* Ge2Sb2SeTe4 [Cm]: PBEsol mean atomic volume 28.9 Å3/atom
* iridium dioxide, (001)-oriented slab, approximately 10 Å thick, with Sn on the outermost Ir sites: PBE near-Fermi-level density of states (DOS, window half-width ≈ 0.2 eV) 0.499 states/eV per atom
* rutile titania (0 0 1), thickness t = 7.4 Å: HSE06 ionization energy 6.65 eV [measured: ionisation energy = 7.36 eV (single crystal, (001) face, photoelectron spectroscopy)]
* HfN$_{2}$Zr [I4$_{1}$/amd, tetragonal], neutral point defect $\mathrm{V_{N}}$, 32 atoms per supercell, pure elements as reference: PET-OMAD-S (machine-learned potential) E$_{f}$ 3.27 eV
* beta-moly disilicide (0001), thickness t = 6.6 Å: PET-OMAD-S (machine-learned potential) surface formation energy 2.02 J/m2
* BCZr$_{2}$ (10-10) [R-3m, rhombohedral], thickness t = 5.8 Å: AM05 surface formation energy 3.45 J/m2
* Fe$_{6}$GeSi$_{5}$Zr [P-6m2, hexagonal]: MACE-MPA-0 (machine-learned potential) (remark: not the ground state) mean atomic volume 12.5 Å3/atom
* AgAl (11-20) [R-3m, rhombohedral], thickness t = 4.4 Å: PBE WF 4.46 eV
* SSe$_{2}$TeW$_{2}$ [Cm, monoclinic], two-dimensional (2D) nanosheet, 2 monolayers: LDA (remark: doubtful) reciprocal of the direction-averaged inverse hole effective mass 1.882 m₀
* 2H-tin(IV) sulfide [P-3m1, trigonal]: LDA effective mass of electrons 0.35 m₀
* SrCaGe [Pnma]: PBEsol mean atomic volume 29.8 Å3/atom [measured: volume = 30.77 Å³/atom (diffraction)]
* HfO$_{10}$W$_{2}$Zr [P1, triclinic]: PBE (remark: doubtful) reciprocal of the direction-averaged inverse hole effective mass 2.701 m₀
* K4Ag2SbBi [Amm2]: PBE effective mass of electrons 0.21 m₀
* Al$_{4}$As$_{5}$Ga [I-4, tetragonal]: MACE-MPA-0+D3(BJ) (machine-learned potential) polycrystalline shear modulus in the Voigt-Reuss-Hill approximation 35.49 GPa, isotropic Young's modulus in the Voigt–Reuss–Hill (VRH) scheme 93.72 GPa, Voigt-Reuss-Hill Poisson ratio ν$_{VRH}$ 0.320, Vickers hardness H$_{V}$ from an empirical formula 5.359 GPa, polycrystalline longitudinal sound velocity 5.777 km s⁻¹, aggregate shear-wave velocity V$_{S}$ 2.971 km s⁻¹
* GaSTeTl [R3m, rhombohedral], two-dimensional (2D) nanosheet, layer count 1: PBE+D3(BJ) cleaving energy 0.33 J/m2
* trisodium vanadate (1 0 0) [I-42m, tetragonal], thickness t = 12.5 Å: r²SCAN surface formation energy 0.85 J/m2
* Ba$_{2}$Cu$_{2}$LaO$_{8}$Ta [P4/mmm, tetragonal], point defect $\mathrm{Ag_{Cu}}$, 1 of 4 replaced: PBEsol near-Fermi-level density of states (DOS, window half-width ≈ 0.4 eV) 0.137 states/eV per atom
* BrClCu$_{2}$ [P4$_{2}$cm, tetragonal], point defect $\mathrm{Ag_{Cu}}$, 1 of 16 replaced: SevenNet-l3i5+D3(BJ) (machine-learned potential) substitution energy 0.05 eV
* dolomite-type B$_{2}$O$_{6}$SnSr: r²SCAN cell parameter a 4.951 Å, unit-cell edge length c 16.85 Å [measured: a = 4.941, c = 16.768 Å (diffraction)]
* AsCdGeN [P3m1, trigonal], neutral point defect $\mathrm{V_{Ge}}$, 36-atom simulation cell: PBE (remark: doubtful: the moment doesn't fit the electron count, so bands are partly filled on this k-mesh) net spin magnetization integrated over the cell 1.25 Bohr magnetons, largest local magnetic moment (spin contribution) 0.336 Bohr magnetons
* CsCoCl3 [P63/mmc]: PBE magnetic moment 0.60 μ_B/atom
* PtSe$_{8}$Sn$_{2}$Zr [P2/m, monoclinic], two-dimensional (2D) nanosheet, 2 monolayers: r2SCAN+D3(BJ) ionization energy 6.09 eV
* GaInN$_{6}$Sc$_{4}$ [C2/m, monoclinic], neutral point defect $\mathrm{V_{Sc}}$ (site 1 of 2), 24 atoms per supercell, pure elements as reference: SevenNet-0 (machine-learned potential) E$_{f}$ 7.40 eV
* CuAu-I-type MnPt (1 1 0), thickness t = 10.1 Å: LDA (remark: not the ground state) near-Fermi-level density of states (DOS, window half-width ≈ 0.2 eV) 0.704 states/eV per atom, spin polarization around the Fermi energy -27.28 %, largest local magnetic moment (spin contribution) 3.940 Bohr magnetons
* NiSi [Pmmn], (001) surface, 14.0 Å film: PBE WF 4.62 eV [measured: NiSi (Pnma): work function = 4.82 eV]
* Al$_{3}$In$_{2}$Sb$_{5}$ [Cm, monoclinic], neutral point defect $\mathrm{In_{i}}$, 30 atoms per supercell, pure elements as reference: PBE (remark: doubtful) E$_{f}$ 1.90 eV
* rutile-type manganese difluoride (0 0 1), thickness t = 9.9 Å: HSE03 (remark: not the ground state) calculated band gap 3.35 eV [measured: bulk MnF2 (rutile, P42/mnm): band gap = 9.0 eV]
* Ga$_{2}$GeMgN$_{4}$ [Pmm2, orthorhombic], point defect $\mathrm{Bi_{Ge}}$, (001) biaxial strain ε$_{∥}$ = +2% (ordered-cell indexing), 1 of 4 sublattice sites: PBEsol net spin magnetization integrated over the cell 0.926 Bohr magnetons, largest local magnetic moment (spin contribution) 0.166 Bohr magnetons
* AlGaN$_{2}$ (11-20) [P3m1, trigonal], thickness t = 6.3 Å: LDA (remark: doubtful: it includes the strain energy of another functional's geometry) surface formation energy 2.27 J/m2
* AsP$_{3}$Sn$_{2}$Zn$_{2}$ [C2, monoclinic]: r²SCAN reciprocal of the direction-averaged inverse hole effective mass 0.184 m₀, ω$_{max}$(Γ) of the simulation cell 344.1 1/cm, energy of mixing ΔE$_{mix}$ (reference states: ZnSnAs$_{2}$ and ZnSnP$_{2}$, both in space group I-42d) 2.679 meV atom⁻¹
* AsPS$_{4}$Sb$_{4}$ (0 1 0) [Cm, monoclinic], thickness t = 5.9 Å: PBEsol mean distance to the closest neighbouring atom 2.390 Å, z$_{max}$ − z$_{min}$ of the slab's atomic positions 4.546 Å, shortest interatomic distance 2.165 Å
* Al$_{6}$Co$_{2}$NiRu$_{3}$ (10-10) [P-3m1, trigonal], thickness t = 7.1 Å: SevenNet-0 (machine-learned potential) surface formation energy 2.34 J/m2